optB86b-vdW run on GeSi3C3Sn in P3m1, neutral Si vacancy (V_{Si}) (site 3 of 3), 32-atom host supercell, chemical potentials taken from the elemental phases (remark: doubtful: it includes the strain energy of another functional's geometry) finished: formation energy = 3.77 eV
PBE run on NbW2MoSi8(010) surface in Cmmm, 4.0 Å thick film (remark: doubtful: it includes the strain energy of another functional's geometry) finished: surface energy σ = 2.30 J m-2
PBEsol run on fcc Ir in Fm-3m, neutral Ir interstitial, 27-atom cell, from the pure elements finished: formation energy = 11.80 eV
PBEsol run on LaRu3Si2 in P6/mmm, Ba substituting for La (Ba_{La}), 1-in-6 replacement finished: unit-cell parameter a = 5.913 Å, c lattice constant = 3.274 Å, average distance from the impurity site to the 20 nearest atoms = 3.416 Å, ΔV_atom/V_atom = 1.155 %
PBEsol run on antifluorite dicalcium silicide(111) surface, 4.1 Å thick film finished: calculated band gap = 0.65 eV; vs lab value: bulk Ca2Si (Pnma): band gap 0.9 eV (298 K)
r²SCAN run on Co3NiSi8 in Cmmm, Ru substituting for Co (site 2 of 2), 1 in 6 finished: ΔE_sub = 0.70 eV
optB88-vdW run on Au2AgSn(001) surface in Cmcm, 9.8 Å thick film (remark: doubtful) finished: density of states within about 0.2 eV of the Fermi energy = 0.343 states/eV per atom
WC run on L12 Fe3Ni(111) surface in Pm-3m, 8.0 Å thick film finished: density of states within about 0.2 eV of the Fermi energy = 1.149 states/eV per atom, spin polarization near the Fermi level = -53.22 %, maximum local spin moment = 2.688 μ_B
PBE run on TiWCP(11-20) surface in R3m, 9.4 Å thick film finished: WF = 4.04 eV
PBE run on Mg3ZnO4(110) surface in P4/mmm, 4.3 Å thick film finished: IP = 4.93 eV
PBEsol run on Ti2GeSi3(100) surface in C2, 8.4 Å thick film finished: surface energy σ = 1.94 J m-2
PBE run on tungsten dioxide in P2_1/c finished: heat of formation = -1.60 eV atom⁻¹; vs lab value: formation enthalpy -589.5 kJ/mol (298.15 K)
PBEsol run on AuCdSn8 in C222 finished: V/N = 25.7 A^3/atom
PBEsol run on tetragonal silver gallium sulfide (remark: doubtful) finished: static dielectric constant = 10.2; vs lab value: static permittivity 8.41 (average over crystal directions)
PBE+D3 run on Ga5PAs4 in Cm, Ge substituting for As (Ge_{As}) (site 1 of 4), 1-in-20 replacement (remark: doubtful: it includes the strain energy of another functional's geometry) finished: ΔE_sub = 1.14 eV
optB88-vdW run on YPbPS in P4/mmm finished: density of states within about 0.2 eV of the Fermi energy = 0.062 states/eV per atom